DFT results

Q: What does PBEsol give for Nb6AlGa in Pm-3?
A: The electronic density of states near the Fermi level (within about 0.2 eV) is 1.393 states/eV per atom.

Q: What does r2SCAN+rVV10 give for Co2 W1 in Fd-3m (same cell size and shape as TaCo2)?
A: The electronic density of states near the Fermi level (within about 0.2 eV) is 0.911 states/eV per atom, the spin polarisation in the vicinity of the Fermi level is -27.90 % and the maximum local spin moment is 1.965 μ_B.

Q: What does revTPSS give for Hf1 Mg1 Sc1 in P3m1?
A: The electronic density of states near the Fermi level (within about 0.2 eV) is 0.973 states/eV per atom and the average Fermi velocity is 1.871 10⁵ m/s.

Q: What does rSCAN give for Ga1 In1 Lu1 Y1 in P4mm (remark: doubtful)?
A: The electronic density of states near the Fermi level (within about 0.2 eV) is 0.539 states/eV per atom and the average Fermi velocity is 4.790 10⁵ m/s.

Task: estimate the HISS+SOC result for LaZn3Al in I4mm.
Answer: electronic density of states near the Fermi level (within about 0.2 eV) 0.328 states/eV per atom

Task: estimate the r2SCAN result for Co2 Ir3 Ti3 in P-62m (remark: doubtful).
Answer: electronic density of states near the Fermi level (within about 0.2 eV) 0.823 states/eV per atom

Q: What does HSE06 give for Au1 Cu1 In4 in P4/mmm?
A: The electronic density of states near the Fermi level (within about 0.2 eV) is 0.296 states/eV per atom.

Task: estimate the PBEsol result for Mo2 N1 Ta1 in Cmmm.
Answer: electronic density of states near the Fermi level (within about 0.2 eV) 0.607 states/eV per atom and average Fermi velocity 4.235 10⁵ m/s

Task: estimate the HSE03 result for Cu1 Ge2 Ni2 Pd1 in P4mm.
Answer: electronic density of states near the Fermi level (within about 0.2 eV) 0.397 states/eV per atom

Task: estimate the LAK result for Au1 Ca2 P2 Pt1 in P-6m2 (ε_biax = +4.5% in the (001) plane).
Answer: electronic density of states near the Fermi level (within about 0.2 eV) 0.208 states/eV per atom

Task: estimate the PBEsol result for Ca2 P1 in I4_1/amd.
Answer: electronic density of states near the Fermi level (within about 0.2 eV) 0.939 states/eV per atom, intraband plasma frequency ω_p (isotropic average) 1.535 eV, Drude plasma frequency for light polarized in the basal plane 1.486 eV, intraband plasma frequency ω_p (E ∥ c) 1.630 eV, direction-averaged ρλ 30.68 10⁻¹⁶ Ω m² and ρ_0λ within the basal plane 29.62 10⁻¹⁶ Ω m²

Task: estimate the r2SCAN result for MgTiZn2 in Fm-3m.
Answer: electronic density of states near the Fermi level (within about 0.2 eV) 0.469 states/eV per atom, average Fermi velocity 3.846 10⁵ m/s, intraband plasma frequency ω_p (isotropic average) 3.773 eV and direction-averaged ρλ 16.62 10⁻¹⁶ Ω m²

Task: estimate the r2SCAN+SOC result for MnPd2In in Fm-3m.
Answer: electronic density of states near the Fermi level (within about 0.2 eV) 0.417 states/eV per atom, maximum local spin moment 4.186 μ_B and magnitude of the largest atomic orbital magnetic moment 0.008 μ_B
When it is measured, the ordered moment is 4.3 μB (for Mn, by neutron diffraction).

Task: estimate the PBEsol result for Al1 As1 Ga1 N1 in P-4m2 (same cell size and shape as GaAlNP).
Answer: electronic density of states near the Fermi level (within about 0.2 eV) 0.154 states/eV per atom

Q: What does HSE06 give for Ag1 In3 La2 in P3m1 (external pressure of 6 GPa)?
A: The electronic density of states near the Fermi level (within about 0.2 eV) is 0.134 states/eV per atom.

Q: What does N12 give for Ta2Al in Fmmm (on the lattice of Mo2Al)?
A: The electronic density of states near the Fermi level (within about 0.2 eV) is 0.788 states/eV per atom, the average Fermi velocity is 4.504 10⁵ m/s, the intraband plasma frequency ω_p (isotropic average) is 6.033 eV and the direction-averaged ρλ is 7.605 10⁻¹⁶ Ω m².

Task: estimate the r2SCAN result for Sc2 Zn1 Zr1 in P4/mmm (remark: doubtful: the average over energy may be far from the value at the Fermi level itself, and can even change the other way).
Answer: electronic density of states near the Fermi level (within about 0.2 eV) 0.965 states/eV per atom

Q: What does r2SCAN-L give for C1 Mg1 Zr2 in R3m?
A: The electronic density of states near the Fermi level (within about 0.2 eV) is 0.706 states/eV per atom and the average Fermi velocity is 2.952 10⁵ m/s.

Task: estimate the PBEsol result for rock-salt ZrC in Fm-3m (-3% biaxial strain in the (110) plane).
Answer: electronic density of states near the Fermi level (within about 0.2 eV) 0.146 states/eV per atom, elastic strain energy 38.93 meV per atom and average in-plane normal stress (+ tensile, − compressive) -17.07 GPa

Task: estimate the PBEsol result for Ir1 O4 Pd1 in Cmmm (ε_biax = +2.25% in the (001) plane).
Answer: electronic density of states near the Fermi level (within about 0.2 eV) 0.714 states/eV per atom, spin polarisation in the vicinity of the Fermi level 5.85 % and maximum local spin moment 0.221 μ_B

Q: What does r2SCAN give for Sn2 Ta1 V1 in I4mm (external pressure of 3 GPa)?
A: The electronic density of states near the Fermi level (within about 0.2 eV) is 0.808 states/eV per atom and the average Fermi velocity is 3.185 10⁵ m/s.

Q: What does r2SCAN give for S1 Se2 Sn2 Te1 Zn2 in Pmm2?
A: The electronic density of states near the Fermi level (within about 0.2 eV) is 0.226 states/eV per atom.

Q: What does WC give for Cu1 Ti1 V2 in F-43m?
A: The electronic density of states near the Fermi level (within about 0.2 eV) is 1.139 states/eV per atom and the average Fermi velocity is 2.306 10⁵ m/s.

Task: estimate the HISS+SOC result for La2Ni3Ge in P-6m2 (+0.5% biaxial strain in the (0001) plane).
Answer: electronic density of states near the Fermi level (within about 0.2 eV) 0.395 states/eV per atom, elastic strain energy 0.767 meV per atom and average in-plane normal stress (+ tensile, − compressive) 0.967 GPa